We ran HSE06 on monoclinic K2Na4I5Cl in C2/m (with the lattice vectors of Na4Ag2I5Cl) and found that its calculated bandgap energy is 4.73 eV.
We ran HSE06 on orthorhombic In9Cu3SrBa2 in Fmm2 and found that its calculated bandgap energy is 0.00 eV.
We ran r²SCAN+SOC on rhombohedral CdSiO3 (cadmium metasilicate) in R-3c (with the lattice vectors of ZnSiO3) and found that its calculated bandgap energy is 3.88 eV. In experiments on unstrained CdSiO3 (P21/c), the band gap is 5.1 eV (powder, 10 K, synchrotron UV-VUV luminescence excitation edge).
When Sn7S2Se2Te3 in C2/m (+1.5% uniaxial strain along [100]) is calculated with HSE06, the calculated bandgap energy is 0.00 eV.